DFT results

vdW-DF-cx gives alpha-PbO a calculated lowest direct band-gap energy E_dir of 2.179 eV. In the lab, PbO (P4/nmm) shows a smallest direct gap of 2.84 eV (300 K, optical absorption).
GGA-PBEsol gives NbTaO5 (space group Cmcm) a volume of 18.8 Å3/atom.
r²SCAN predicts that Mo7WN8 (space group Cm) ((010) biaxial strain, ε = +3%) has a volume of 10.6 Å3/atom.
r²SCAN predicts that MoWSeTe2S (space group P3m1) ((0001) biaxial strain, ε = +1.5%) (remark: doubtful: it includes the strain energy of another functional's geometry) has a strain energy per atom of 0.956 meV atom⁻¹.
MACE-MPA-0 (machine-learned potential) gives GaIn4ScN6 (space group C2/m) a volume of 12.3 Å3/atom.
GGA-PBEsol gives BiAlO4 (space group P3221) (constrained to the AlSbO4 lattice) a mean nearest-neighbour distance of 1.807 Å and a ⟨d⟩ from the Bi site to its 4 NNs of 2.002 Å.
r²SCAN gives InPdLi2 (space group F-43m) (pressure: 5 GPa) a cell parameter a of 6.216 Å, a volumetric mass density of 6.501 g/cm3, a mean nearest-neighbour distance of 2.692 Å and a ⟨d⟩ from the Pd site to its 8 NNs of 2.692 Å.
r²SCAN gives Ce2GaSb4As (space group I4mm) (-3.6% biaxial strain in the (001) plane, other dimensions held) a mean nearest-neighbour distance of 3.022 Å, a minimum first-shell coordination distance d_min of As of 3.021 Å and a longest As–neighbour distance in the first coordination sphere of 3.414 Å.
GFN1-xTB (tight binding) gives Mo2WTaS8 (space group Imm2) ((010) biaxial strain, ε = +3.6%) a density of states N(E) averaged over approximately E_F ± 0.4 eV of 0.304 states/eV per atom.
PET-OMat-S (machine-learned potential) predicts that GaAg4Mn2Si (space group R-3m) has an elastic tensor component C11 of 138.6 GPa, an elastic tensor component C12 of 81.00 GPa, an elastic tensor component C13 of 61.11 GPa, an elastic tensor component C33 of 157.9 GPa and an elastic tensor component C44 of 8.43 GPa.
r²SCAN gives YHF2 (space group P4/mmm) (remark: doubtful) a hole effective mass (harmonic mean over directions) of 0.810 m_e.
MACE-MPA-0 (machine-learned potential) predicts that Ru4GeSi3 (space group R3) (remark: without LO-TO splitting) has a highest-frequency Γ mode without LO–TO splitting of 416 cm^-1.